| Formula | Symmetry | Case | Method | Remark | Result | experimental value |
|---|---|---|---|---|---|---|
| CaYPtGa | Amm2, #38 | - | r2SCAN+SOC | - | formation energy per atom -0.88 eV per atom | - |
| TaV<sub>3</sub>Nb<sub>2</sub>Ru<sub>2</sub> | Fmmm, #69 | - | PET-OMAD-S (machine-learned potential) | - | formation energy per atom -0.18 eV per atom | - |
| Ba<sub>3</sub>PtAu<sub>2</sub>P<sub>3</sub> | R32, #155 | - | SCAN+rVV10 | - | mean atomic volume 24.7 Å^3/atom | - |
| C<sub>6</sub>Br<sub>4</sub>O<sub>6</sub>Ru<sub>2</sub> | C2/m, #12 | at 2 GPa | HSE06+D3(BJ) | - | mean atomic volume 17.3 Å^3/atom | - |
| In<sub>2</sub>GaP<sub>3</sub> | I-4m2, #119 | at 8 GPa | GW (G0W0 from r2SCAN) | - | computed lowest direct bandgap 2.167 eV | - |
| GaAlNP | Pmc2<sub>1</sub>, #26 | - | r²SCAN | - | distance from aluminum to the furthest atom in its first coordination sphere 1.899 Å | - |
| Sc5Nb2O12 | C2/m | - | GGA-PBEsol | - | formation energy per atom -3.25 eV per atom | - |
| B<sub>2</sub>PAs | Pmc2<sub>1</sub>, #26 | +1.2% biaxial strain in the (001) plane | MN12-SX | - | computed lowest direct bandgap 1.633 eV | - |
| ordered HfTe<sub>2.5</sub>Se<sub>0.5</sub> | Pm, #6 | - | rVV10 | - | mean atomic volume 29.0 Å^3/atom | - |
| Ag<sub>2</sub>YGaSe<sub>4</sub> | I-4, #82 | - | PET-MAD-S 1.6 (machine-learned potential) | - | K<sub>0</sub> 50 GPa | - |
| Ag<sub>2</sub>HgSnS<sub>3</sub>Se | Cm, #8 | - | evGW0@r2SCAN | - | computed VBM–CBM gap 0.62 eV | - |
| SrCaNI | P-3m1, #164 | - | AM05 | - | G<sub>Hill</sub> 30.28 GPa; E<sub>VRH</sub> 75.09 GPa; C<sub>11</sub> 95.51 GPa; C<sub>12</sub> 32.19 GPa; C<sub>13</sub> 21.85 GPa | - |
| ZrWSe<sub>2</sub>Te<sub>2</sub> | P2/m, #10 | - | revTPSS | - | near-Fermi-level density of states (DOS, window half-width ≈ 0.2 eV) 0.566 states/eV per atom | - |
| RuPd2PtGe2 | P-4m2 | - | r2SCAN+rVV10 | - | near-Fermi-level density of states (DOS, window half-width ≈ 0.4 eV) 0.676 states/eV per atom | - |
| Zn3Al | C2/m | +1% biaxial strain in the (010) plane | GGA-PBEsol | doubtful: the k-mesh, or the interpolation on it, may be too coarse | mean atomic volume 14.9 Å^3/atom | - |
| RhAsS | P2<sub>1</sub>3, #198 | - | evGW0@PBEsol | - | computed VBM–CBM gap 1.87 eV | RhAsS (phase not stated): band gap 1.2 eV |
| HfZr2Ru3 | P4/mmm | -4.5% uniaxial strain along [001], other dimensions held | MACE-MPA-0 (machine-learned potential) | - | lowest optical phonon frequency at Γ (imaginary shown as negative) 74.90 cm⁻¹ | - |
| TaAgCu2 | P4/mmm | - | r²SCAN | doubtful | room-temperature resistivity 26.6 μΩ cm | - |
| M-type LuTaO4 | C2/c | -0.5% uniaxial strain along [001] | r²SCAN | - | mean atomic volume 11.8 Å^3/atom | unstrained LuTaO4 (P2/c): volume 11.92 Å³/atom (diffraction) |
| Co<sub>4</sub>AlIn<sub>2</sub>Ge | Pmmm, #47 | +1.5% biaxial strain in the (001) plane | r²SCAN | - | distance from cobalt to the furthest atom in its first coordination sphere 3.095 Å; lattice strain perpendicular to the (001) planes -1.097 % | - |
| SrPd<sub>2</sub>P<sub>2</sub> | P4/mmm, #123 | - | r²SCAN | - | formation energy per atom -0.89 eV per atom | - |
| α-SnSe | - | +4.5% shear strain between [010] and [100] | HSE | - | computed lowest direct bandgap 1.341 eV | unstrained SnSe (orthorhombic, Pnma): smallest direct gap 1.2 eV (300 K) |
| La<sub>2</sub>NiGe<sub>3</sub> | Pmm2, #25 | - | HSE | without LO-TO splitting | highest-frequency Γ mode without LO–TO splitting 278 cm⁻¹ | - |
| Ag2CdSnBr6 | R3 | - | GW (G0W0 from r2SCAN) | - | computed lowest direct bandgap 3.682 eV | - |